With DFT-HSE06, we obtain for HfV10O27 (P1) a theoretical band gap of 2.1 eV. With DFT-r2SCAN, we obtain for Sr2ZrGeO6 (Pnma) a theoretical band gap of 4.2 eV. Calculations on Ba3Ca4H12Br2 (No. 174) with DFT-HSE06 yield a theoretical band gap of 4.1 eV. With DFT-HSE06, we obtain for CuAlSi2As4 (No. 82) a theoretical band gap of 1.4 eV. Calculations on PtGaSi (No. 166) with DFT-r2SCAN yield a theoretical band gap of 0.0 eV. Calculations on Mg3HfBe2B26 (No. 5) with DFT-HSE06 yield a theoretical band gap of 1.4 eV. In experiments on CsMgCl3 (P63/mmc), the band gap is 8.5 eV. With DD-r²SCANH with spin-orbit coupling, we obtain for CsMgCl3 (P63/mmc) a theoretical band gap of 8.9 eV. Calculations on ordered Ta0.75Nb0.25O5As (No. 75) with an optimally tuned hybrid with spin-orbit coupling yield a theoretical band gap of 5.8 eV. With r²SCAN+D4, we obtain for Ti(PO3NH3)(PO4) (No. 143) a theoretical band gap of 3.6 eV. With DFT-r2SCAN, we obtain for Cs2ZrTe3O12 (No. 166) a theoretical band gap of 2.5 eV. Calculations on Ho3Ac(OH)12 (Cm) with DFT-HSE06 (remark: 4f levels left out) yield a theoretical band gap of 5.3 eV. With vdW-DF2, we obtain for La2YAlBr3 (No. 123) a theoretical band gap of 0.0 eV.